When SiGeO4 in C2221 is calculated with r2SCANh (remark: doubtful: it includes the strain energy of another functional's geometry), the mixing enthalpy with respect to P41212 GeO2 and P41212 SiO2 is 11.39 meV per atom.
When a Pb substitutional on Ca in Ca2BiNbO6 in Amm2 (1 of 8 replaced) is calculated with r2SCAN+rVV10, the computed widest gap in the density of states around E_F is 3.379 eV and the computed energy gap between occupied and unoccupied states is 3.379 eV.
We ran DFT (PBE) on rutile tin(IV) oxide in P4_2/mnm and found that its heat of formation is -1.6 eV atom⁻¹. In the lab, it shows a formation enthalpy of -580.7 kJ/mol (tetragonal, 298 K).
We ran PBE+D3(BJ) on neutral interstitial C in tsumoite (bismuth monotelluride) (supercell size: 36 atoms, chemical potential limit: Bi-rich) and found that its E_f is 4.8 eV.
When Ni3Sn in Pmmn is calculated with MACE-MPA-0 (machine-learned potential), the mean atomic volume is 13 Å³ per atom. As measured, Ni3Sn (Fm-3m) has a volume of 13.37 Å³/atom (diffraction).
When SnZn4O5 in I-4 is calculated with SevenNet-l3i5 (machine-learned potential), the mean atomic volume is 14 Å³ per atom.
When Cu substituting for Zn in Cd2ZnTe3 in I-4m2 (1 in 5) is calculated with PBEsol+D3 (remark: doubtful), the net spin magnetization integrated over the cell is 0.000 μ_B and the maximum spin magnetic moment on a single atom is 0.000 μ_B.
We ran DFT (PBEsol) on a neutral vacant As site (5-fold site) in Zr2As3Se in P4mm (24-atom supercell, referenced to the pure elements) and found that its E_f is 2.6 eV.
We ran r2SCAN meta-GGA on the (10-10) surface of VMoN2 in P-3m1 (7.2 Å film) and found that its near-Fermi-level density of states (DOS, window half-width ≈ 0.2 eV) is 0.628 states/eV per atom.
When a Te substitutional on S in orthorhombic germanium(II) sulfide (1 of 16 replaced) is calculated with rev-vdW-DF2, the substitution energy E_sub is 1.0 eV.
We ran r2SCAN+rVV10 on HfSnSe4 in C2 (remark: doubtful) and found that its harmonic mean of the directional hole effective masses is 0.668 mₑ.
We ran LDA (VWN) on LaAu2(10-11) in P6/mmm (t_film = 10.8 Å) and found that its computed E_g is 0.0 eV.